1. rhombohedral InBAsSb in R3m, rhombohedral: PBE (remark: without LO-TO splitting) highest zone-center phonon 581 cm⁻¹
2. beta-PbO2 in P42/mnm, tetragonal: PET-OMat-S (machine-learned potential) (remark: without LO-TO splitting) highest zone-center phonon 572 cm⁻¹; vs experiment: highest zone-centre phonon 653 cm⁻¹ (Raman)
3. trigonal ZnCdO2 in P3m1, trigonal: PBEsol (remark: without LO-TO splitting) highest zone-center phonon 533 cm⁻¹
4. AlBP2 in P-4m2: PET-OMat-S (machine-learned potential) (remark: without LO-TO splitting) highest zone-center phonon 670 cm⁻¹
5. K2Ca2AsP in P4mm: MACE-MPA-0 (machine-learned potential) (remark: without LO-TO splitting) highest zone-center phonon 230 cm⁻¹
6. CsSnI2Br in P4/mmm, +1.6% biaxial strain in the (001) plane: revPBE (remark: without LO-TO splitting) highest zone-center phonon 36 cm⁻¹
7. tetragonal GaInPAs in P-4m2, tetragonal, -3.6% biaxial strain parallel to (110): GFN1-xTB (tight binding) (remark: without LO-TO splitting) highest zone-center phonon 373 cm⁻¹
8. SiO2 in P6322, +1.2% biaxial strain in the (0001) plane: non-SCC DFTB (tight binding) (remark: without LO-TO splitting) highest zone-center phonon 1241 cm⁻¹; vs experiment: unstrained SiO2 (rutile (stishovite), P42/mnm): highest zone-centre phonon 967 cm⁻¹ (Raman scattering)